Computed values

ordered In0.5Al0.25Ga0.25Se [P1] by hybrid DFT (HSE06) => calculated minimum direct energy gap 1.353 eV
ordered In0.25Ga0.25Al0.5P [Cm] by r2SCAN+D3(BJ) => calculated minimum direct energy gap 2.080 eV
Ba-Ca-Au-Bi compound BaCaAuBi [F-43m] by WC => calculated minimum direct energy gap 0.726 eV
KAuTe2 (potassium gold telluride) [P4/mbm], in the KAuSe2 lattice by M08-SO => calculated minimum direct energy gap 3.279 eV
ordered AgCdInTe0.5Se2.5 [P1], in the Ag2Zn2In2TeSe5 lattice by HISS+SOC (remark: doubtful: this method may have relaxed the cell to another structure than the given one) => calculated minimum direct energy gap 1.212 eV
NaAl2S3I [Cm] by hybrid DFT (HSE06) => calculated minimum direct energy gap 3.472 eV
Ac2SeSBr2 [P-4m2] by HLE17 => calculated minimum direct energy gap 4.011 eV
wurtzite ZnO, biaxially strained by -1% in the (10-10) plane by hybrid DFT (HSE06) => calculated minimum direct energy gap 2.515 eV, strain energy per atom 1.484 meV/atom, average in-plane normal stress (+ tensile, − compressive) -1.985 GPa [experimental value: unstrained ZnO (wurtzite, P63mc): band gap = 3.2 eV]
CuGaO2 [Pna21] by hybrid DFT (HSE06) => calculated minimum direct energy gap 1.318 eV [experimental value: optical gap = 1.47 eV (at an unstated temperature, by diffuse reflectance, on a powder)]
Rb3TlCl4 (rubidium thallium chloride) [I4/mmm], under biaxial strain of +3% in the (100) plane, other dimensions fixed by DD-RSH-CAM => calculated minimum direct energy gap 6.714 eV
ordered Mg0.25Cd0.75O [P-43m] by hybrid DFT (HSE06) => calculated minimum direct energy gap 1.854 eV
ordered In0.25Ga0.5Al0.25As [Pmm2], biaxially strained by -0.8% in the (001) plane by r2SCANh => calculated minimum direct energy gap 1.399 eV
P [P2/m], ε_[010] = -0.5%, uniaxial by OFR2 (remark: doubtful: the gap is so narrow that the bands may be crossed or inverted) => calculated minimum direct energy gap 0.293 eV [experimental value: unstrained P (black phosphorus (orthorhombic, layered), Cmce): band gap = 0.28 eV (12 K, FTIR reflectivity)]
Hg4Cd3Se2Te5 [R3m], in the Hg4Zn3Se2Te5 lattice by hybrid DFT (HSE06) => calculated minimum direct energy gap 0.211 eV
LaOH [R-3m] by MS0 => calculated minimum direct energy gap 4.193 eV
FrCsAt2 [P4/mmm] by hybrid DFT (HSE06) => calculated minimum direct energy gap 3.575 eV
ordered Cd0.75Zn0.25S [R3m] by WC => calculated minimum direct energy gap 1.075 eV
VIrGe [F-43m] by DFT (r2SCAN) => calculated minimum direct energy gap 1.363 eV
HfSi3C4 [Amm2] by GFN1-xTB (tight binding) => calculated minimum direct energy gap 1.318 eV
Al2PSb [Pmc21] by DD-RSH-CAM => calculated minimum direct energy gap 1.387 eV
HgGaBr4 (mercury gallium bromide) [P-1] by evGW0@PBEsol => calculated minimum direct energy gap 4.526 eV
Mg3ZnO4 [P3m1], +1% uniaxial strain along [0001] by hybrid DFT (HSE06) => calculated minimum direct energy gap 3.701 eV
ordered Sc0.5In0.5N [P3m1] by r2SCANh => calculated minimum direct energy gap 2.400 eV
Li2Pb2S3 (lithium lead sulfide) [C2/m] by LC-ωPBE => calculated minimum direct energy gap 5.940 eV, GH 19.94 GPa, E_Hill 48.96 GPa, polycrystalline Poisson's ratio ν (Hill average) 0.228, speed of sound (longitudinal, polycrystalline) 3.202 km/s, transverse wave speed cT in a polycrystalline solid 1.901 km/s
ordered BeS0.5Se0.5 [I-42d], P = 4 GPa by mBJ+SOC => calculated minimum direct energy gap 3.704 eV
Zn2TeSe [Cm], +2.4% biaxial strain in the (001) plane, other dimensions held by DD-RSH-CAM+SOC => calculated minimum direct energy gap 2.237 eV [experimental value: unstrained ZnSe0.5Te0.5 (alloy, F-43m): band gap = 2.12 eV]
TlPF6 [R-3m], biaxially strained by +0.8% in the (0001) plane by DFT (LDA) => calculated minimum direct energy gap 5.947 eV
NaLiAg2HfS4 [P-42m], -1% biaxial strain in the (001) plane by evGW0@r2SCAN => calculated minimum direct energy gap 3.951 eV
NaLuS2 [R-3m] by AM05 => calculated minimum direct energy gap 3.137 eV
Cs2SeI4 [I4/mmm] by hybrid DFT (HSE06) => calculated minimum direct energy gap 2.655 eV, GH 3.62 GPa, E_Hill 9.11 GPa, elastic stiffness c11 10.44 GPa, elastic stiffness c12 3.28 GPa, elastic stiffness c13 4.43 GPa
LaTiTaO6 [P-31c] by hybrid DFT (HSE06) => calculated minimum direct energy gap 5.282 eV
ordered AgIn0.5Ga0.5SeTe [C2], under biaxial strain of +3% in the (001) plane, other dimensions fixed by DD-PBE0 => calculated minimum direct energy gap 0.748 eV